{"formula": "Mo2GaC MAX phase", "sg": "#194", "case": "lithium replacing gallium, substitution level 1/8", "xc": "PBEsol", "N(E) within ~0.4 eV of EF [states/eV per atom]": 0.547}
{"formula": "CsRbPdH4", "sg": "#118", "xc": "BLYP", "theoretical electronic band gap [eV]": 3.2}
{"formula": "WMoGeSi3", "sg": "#99", "case": "neutral molybdenum on the tungsten site, simulation box of 24 atoms", "xc": "PBEsol", "N(E) within ~0.4 eV of EF [states/eV per atom]": 0.156}
{"formula": "Ti4CoBi2", "sg": "#140", "observed": "a = 10.506 Å (X-ray diffraction)", "xc": "PBEsol", "lattice constant a [Å]": 10.44, "unit-cell parameter c [Å]": 4.807, "volumetric mass density [g/cm^3]": 8.481, "mean nearest-neighbour (NN) spacing [Å]": 2.594, "smallest interatomic separation [Å]": 2.403}
{"formula": "IrPd3Ni4Si8", "sg": "#8", "case": "neutral hydrogen in an interstitial position, simulation box of 32 atoms", "xc": "PBEsol", "N(E) within ~0.4 eV of EF [states/eV per atom]": 0.293}
{"formula": "Ti4IrCo (110)", "sg": "#123", "case": "thickness t = 8.5 Å", "xc": "PBEsol", "theoretical electronic band gap [eV]": 0.0}
{"formula": "Ba3Sr3TiO8", "sg": "#12", "xc": "HSEsol", "remark": "doubtful: it includes the strain energy of another functional's geometry", "ΔH_mix relative to Sr6TiO8 (Fm-3m) and Ba6TiO8 (Fm-3m) [meV per atom]": 27.35}
{"formula": "HgTeSe2", "case": "two-dimensional crystal", "xc": "HSE12", "valence band maximum below the vacuum level [eV]": 6.1}
{"formula": "Cs3H2F", "sg": "Immm", "case": "(001) surface, 13.0 Å film", "xc": "HISS+SOC", "valence band maximum below the vacuum level [eV]": 3.9}
{"formula": "Au3TaSe4", "sg": "#215", "xc": "PET-OMat-S (machine-learned potential)", "bulk modulus [GPa]": 28}
{"formula": "2H-WTe2", "case": "calcium replacing tungsten, substitution level 1/8", "xc": "r2SCAN", "remark": "doubtful: it includes the strain energy of another functional's geometry", "substitution energy [eV]": 0.0}
{"formula": "TaNbCo2 (010)", "sg": "#11", "case": "thickness t = 7.8 Å", "xc": "vdW-DF2", "workfunction [eV]": 4.1}
{"formula": "La6BiSe5", "sg": "#12", "case": "sulfur replacing selenium (site 1 of 3), substitution level 1/15", "xc": "MACE-MPA-0 (machine-learned potential)", "substitution energy [eV]": -0.2}
{"formula": "RbTe", "sg": "#189", "case": "neutral vacancy on the rubidium sublattice (site 1 of 2), simulation box of 36 atoms", "xc": "PBEsol", "remark": "doubtful", "net magnetic moment of the simulation cell (spin only) [μB]": 0.412, "largest local spin magnetic moment μ_spin [μB]": 0.035}
{"formula": "MnCo5Zn2", "sg": "I4/mmm", "case": "(100) surface, 6.0 Å film", "xc": "PBEsol", "workfunction [eV]": 5.0}
{"formula": "ZrAg5", "sg": "#123", "case": "copper replacing silver (site 3 of 3), substitution level 1/20", "xc": "r2SCAN+rVV10", "substitution energy [eV]": 0.2}